{"compound": "KAlH4", "space_group": "I41/amd", "method": "hybrid DFT (HSE06)", "volume [Å³/atom]": 16, "experimental value": "KAlH4 (I41/a): volume = 15.62 Å³/atom (diffraction)"}
{"compound": "KYW2O8", "space_group": "P4/nnc", "method": "hybrid DFT (HSE06)", "net magnetic moment [μB/atom]": 0.0}
{"compound": "Cs2CaOsO6", "space_group": "Fm-3m", "method": "DFT-PBE", "formation energy [eV/atom]": -1.7}
{"compound": "Li2VAs2", "space_group": "P-3m1", "method": "DFT (r2SCAN)", "formation energy [eV/atom]": -0.6}
{"compound": "Si(O2)2", "space_group": "I41/amd", "method": "hybrid DFT (HSE06)", "computed band gap [eV]": 4.6}
{"compound": "Fe2AlO4 spinel", "space_group": "Fd-3m", "method": "r²SCAN+U", "largest atomic moment [μB]": 3.77, "magnetisation [T]": 0.00, "lead of parallel spins over the best other order [meV per magnetic atom]": -4}
{"compound": "Cs2AgSr2I5", "space_group": "P4/mmm", "method": "rev-vdW-DF2", "net magnetic moment [μB/atom]": 0.0}
{"compound": "Li3Fe5O12", "space_group": "R3", "method": "DFT (r2SCAN)", "computed least direct gap [eV]": 0.12}
{"compound": "ZrF4", "space_group": "I4/mmm", "method": "DFT (r2SCAN)", "density [g/cm³]": 4.10, "cohesive energy [eV/atom]": 5.76, "experimental value": "ZrF4 (C2/c): density = 4.6 g/cm³ (289 K), cohesive energy = 5.85 eV per atom (heats of formation)"}
{"compound": "ScTi2CuB4", "space_group": "Pmm2", "method": "DFT (r2SCAN)", "density [g/cm³]": 4.88, "energy above competing phases [meV/atom]": 121, "cohesive energy [eV/atom]": 6.04, "states at Fermi level [per eV per atom]": 0.43}
{"compound": "Lu3NiCo2O9", "space_group": "P212121", "method": "r²SCAN+U", "volume [Å³/atom]": 10}
{"compound": "PbCO3", "space_group": "P213", "method": "DFT (r2SCAN)", "formation energy [eV/atom]": -1.4, "experimental value": "PbCO3 (orthorhombic, Pnma): formation enthalpy = -699.1 kJ/mol (298 K)"}
{"compound": "open-framework Si (Si24)", "space_group": "Cmcm", "method": "hybrid DFT (HSE06)", "computed least direct gap [eV]": 1.09, "experimental value": "smallest direct gap = 1.39 eV (powder, optical absorption edge)"}
{"compound": "GdMg3Ir5B", "space_group": "P2/m", "method": "DFT (r2SCAN)", "net magnetic moment [μB/atom]": 0.0}
{"compound": "NaGaSe2S2", "space_group": "P1", "method": "r²SCAN+rVV10", "volume [Å³/atom]": 24}
{"compound": "Tl2Pt3SeS3", "space_group": "P-1", "method": "r²SCAN+rVV10", "density [g/cm³]": 9.92, "energy above competing phases [meV/atom]": 49, "cohesive energy [eV/atom]": 4.34}
{"compound": "Li2MnSe2", "space_group": "P-42m", "method": "r²SCAN+rVV10", "density [g/cm³]": 3.68, "cohesive energy [eV/atom]": 3.54}
{"compound": "CsRbO", "space_group": "F-43m", "method": "hybrid DFT (HSE06)", "computed least direct gap [eV]": 3.42, "density [g/cm³]": 4.56, "energy above competing phases [meV/atom]": 55}
{"compound": "FeCrF6", "space_group": "P21/c", "method": "hybrid DFT (HSE06)", "computed least direct gap [eV]": 4.17, "density [g/cm³]": 3.54}
{"compound": "CrF3", "space_group": "Fd-3m", "method": "DFT (r2SCAN)", "formation energy [eV/atom]": -3.1, "experimental value": "CrF3 (hexagonal, R-3c): formation enthalpy = -1159 kJ/mol (298 K)"}
{"compound": "CeRuRh2B", "space_group": "P4/mmm", "method": "DFT (r2SCAN)", "largest atomic moment [μB]": 0.18, "magnetisation [T]": 0.07, "size of the spin polarisation at Fermi level [%]": 17, "lead of parallel spins over the best other order [meV per magnetic atom]": 1}
{"compound": "ScAl(BO3)2", "space_group": "P312", "method": "DFT (r2SCAN)", "volume [Å³/atom]": 9}
{"compound": "Na3CoF6", "space_group": "P21/c", "method": "r²SCAN+U", "computed band gap [eV]": 2.5}
{"compound": "EuPSO7", "space_group": "P1", "method": "DFT (r2SCAN)", "volume [Å³/atom]": 15}
{"compound": "RbInCrSe3", "space_group": "C2/m", "method": "r²SCAN+rVV10", "density [g/cm³]": 4.20, "energy above competing phases [meV/atom]": 78, "cohesive energy [eV/atom]": 3.47}
{"compound": "CoO2", "space_group": "Pa-3", "method": "DFT (r2SCAN)", "density [g/cm³]": 6.41, "energy above competing phases [meV/atom]": 118, "cohesive energy [eV/atom]": 4.47, "states at Fermi level [per eV per atom]": 0.08}
{"compound": "KZnSb5O12", "space_group": "C2/m", "method": "DFT (r2SCAN)", "computed band gap [eV]": 2.7}
{"compound": "ScHSe2", "space_group": "Cmc21", "method": "hybrid DFT (HSE06)", "computed band gap [eV]": 1.6}
{"compound": "Li3La3Ir2O12", "space_group": "P1", "method": "DFT (r2SCAN)", "largest atomic moment [μB]": 1.08, "magnetisation [T]": 0.00, "lead of parallel spins over the best other order [meV per magnetic atom]": -39}
{"compound": "Pt2MnGa", "space_group": "I4/mmm", "system": "transition: Curie", "method": "PBE linear response", "Curie-Weiss temperature by linear response [K]": 506, "magnon bandwidth by linear response [meV]": 109}
{"compound": "sudburyite (PdSb)", "system": "compare: mixture", "method": "LDA against the same mixture", "energy in LDA above the mixture of its competing phases [meV per atom]": -37}
{"compound": "Mn5O4(OH)4Br2", "space_group": "Cm", "method": "DFT-PBE", "net magnetic moment [μB/atom]": 0.2}